DFT results

the RPA on formation and cohesion (on r2SCAN's orbitals) run on Cu2Mg in #194 finished: formation energy by the RPA = -0.13 eV per atom, cohesive energy by the RPA = 2.76 eV per atom; vs expt.: Cu2Mg (Fd-3m): formation enthalpy -38.09 kJ/mol (calorimetry)
the RPA on formation and cohesion (on r2SCAN's orbitals) run on AuHgIn in R-3m (remark: from fcc In) finished: formation energy by the RPA = -0.10 eV per atom
the RPA on formation and cohesion (on r2SCAN's orbitals) run on nickel diantimonide in #58 finished: formation energy by the RPA = -0.21 eV per atom, cohesive energy by the RPA = 3.45 eV per atom; vs expt.: formation enthalpy -74.1 kJ/mol (ε)
the RPA on formation and cohesion (on r2SCAN's orbitals) run on LiAg4 in I4/m finished: formation energy by the RPA = -0.09 eV per atom, cohesive energy by the RPA = 2.57 eV per atom
the RPA on formation and cohesion (on r2SCAN's orbitals) run on LiCuSb in F-43m finished: formation energy by the RPA = -0.33 eV per atom, cohesive energy by the RPA = 2.81 eV per atom
the RPA on formation and cohesion (on r2SCAN's orbitals) run on Ag2PdLi2 in #166 finished: formation energy by the RPA = -0.21 eV per atom, cohesive energy by the RPA = 2.60 eV per atom
the RPA on formation and cohesion (on r2SCAN's orbitals) run on rock-salt thorium mononitride in #225 finished: formation energy by the RPA = -1.50 eV per atom; vs expt.: formation enthalpy -391.2 kJ/mol (298 K)
the RPA on formation and cohesion (on r2SCAN's orbitals) run on vanadium monoxide in #59 (remark: from bcc V and O2 molecules) finished: formation energy by the RPA = -1.99 eV per atom; vs expt.: VO (cubic, Fm-3m): formation enthalpy -432 kJ/mol
the RPA on formation and cohesion (on r2SCAN's orbitals) run on ThRhPd2 in P4/mmm finished: formation energy by the RPA = -0.86 eV per atom